How well do first-principles methods describe Cs4U3Mo3O20 (P1)?

Volume. Calculations give 19.68 Å³/atom with hybrid DFT (HSE06) and 19.23 Å³/atom with DFT (r2SCAN). In the lab it is 18.76 Å³/atom (diffraction).